DFT-r2SCAN run on Ti5Ge3 (space group P6_3/mcm, #193) finished: bulk modulus = 139 GPa
LDA against the same mixture relaxed again run on NiBaGeO (space group P4/nmm, #129), compare: mixture finished: energy in LDA above the mixture of its competing phases = 61 meV per atom
r²SCAN+rVV10 run on (010)-oriented WMg3N4 surface (space group Pm, #6) (remark: a learned potential puts a cut that couldn't be used 0.30 J/m² lower) finished: semilocal ionisation energy = 5.65 eV, semilocal electron affinity = 2.10 eV
DFT-r2SCAN run on SnPbCo2W2Ta2 (space group Pmma, #51) finished: density = 13.00 g/cm³, energy above competing phases = 131 meV/atom, cohesive energy = 5.94 eV/atom, states at Fermi level = 0.37 per eV per atom
DFT-r2SCAN run on (11-23)-oriented Fe3Mn3Nb2Zr2Si2 surface (space group P-6m2, #187) finished: surface energy = 2.31 J/m²
DFT-r2SCAN run on (001)-oriented GaHf4Ge surface (space group I422, #97) finished: surface energy = 2.12 J/m²
PET-OMat corrected by r²SCAN+U, by classical dynamics run on brannerite-type Ti2CeO6, element: O, temperature: 1200, vacancies: 2 finished: log10 of O's tracer diffusion coefficient (or its upper limit) at 1200 K with 2% of its sites empty, in dynamics under a potential corrected by DFT = -7.13 cm²/s, log ionic conductivity of O (or its upper limit) at 1200 K with 2% of its sites empty = -1.43 log₁₀ of S/cm, activation energy of O's diffusion with 2% of its sites empty, in dynamics under a potential corrected by DFT = 0.62 eV
r²SCAN+rVV10 run on DyNaO2 (space group R-3m, #166) finished: volume = 13.6 Å³ per atom
DFT-r2SCAN run on Ta2GeC (space group P63/mmc), neutral Ge vacancy finished: change of the net moment by a vacancy = 0.00 μB
DFT-r2SCAN run on AlRu2Ge (space group Fm-3m, #225) finished: density = 9.44 g/cm³, energy above competing phases = 9 meV/atom, cohesive energy = 5.52 eV/atom, states at Fermi level = 0.46 per eV per atom
DFT-r2SCAN run on TaCe6N8 (space group Fm-3m, #225) finished: formation energy = -1.58 eV per atom
DFT-r2SCAN run on (010)-oriented Ta4Bi5AgO18 surface (space group Cm, #8) (remark: perhaps lowered by a distortion) finished: surface energy = 0.95 J/m²
HSEsol run on TaRhO4 (space group Pca2_1, #29) finished: theoretical least direct gap = 3.02 eV, theoretical band gap with spin-orbit coupling = 2.93 eV, density = 8.95 g/cm³, energy above competing phases = 28 meV/atom
DFT-r2SCAN run on Ru3Ca2O8 (space group R-3m, #166) finished: density = 5.18 g/cm³, energy above competing phases = 44 meV/atom, cohesive energy = 5.35 eV/atom
DFT-r2SCAN run on orthorhombic CoSe2 (space group Pnnm) finished: volume = 17.4 Å³ per atom; vs experiment: CoSe2 (Pa-3): volume 16.76 Å³/atom (diffraction)
DFT-r2SCAN run on Al4Ni3Mn (space group R-3m, #166) finished: largest atomic moment = 3.30 μB, magnetisation = 0.00 T, size of the spin polarisation at Fermi level = 0.00 %, lead of parallel spins over the best other order = -54 meV per magnetic atom